ScRe2 (P63/mmc): calculated and measured properties

Superconducting temperature: measured: 4.2 K (MgZn2 type) | calculated: r2SCAN, by McMillan's formula 3.4 K; r2SCAN 3.2 K; r2SCAN, by Allen and Dynes formula 3.5 K; anisotropic Eliashberg theory in r2SCAN 3.8 K; PBEsol+SOC 1.6 K; PBEsol+SOC, by McMillan's formula 1.7 K; PBEsol+SOC, by Allen and Dynes formula 1.8 K; isotropic Eliashberg theory in r2SCAN 3.3 K
Lattice constant a: measured: 5.271 Å (diffraction); 5.264 Å (MgZn2 type (C14)); 5.27 Å (MgZn2 type) | calculated: PBEsol 5.24 Å; PBE 5.288 Å
Lattice constant c: measured: 8.584 Å (MgZn2 type (C14)); 8.592 Å (diffraction) | calculated: PBE 8.584 Å; PBEsol 8.511 Å
Volume: measured: 17.23 Å³/atom (diffraction) | calculated: r2SCAN+rVV10 17.02 Å³/atom; PBEsol 16.86 Å³/atom; MACE-MPA-0 (machine-learned potential) 17.45 Å³/atom; PET-MAD-S 1.6 (machine-learned potential) 17.05 Å³/atom; r2SCAN 17.13 Å³/atom; PBE 17.36 Å³/atom
Band gap: measured: 0 eV (MgZn2 type, a metal, no gap) | calculated: r2SCAN 0.00 eV; PBE 0.00 eV; LDA 0.00 eV; PBEsol 0.00 eV; r2SCAN+rVV10 0.00 eV; HSE06 0.00 eV; mBEEF 0.00 eV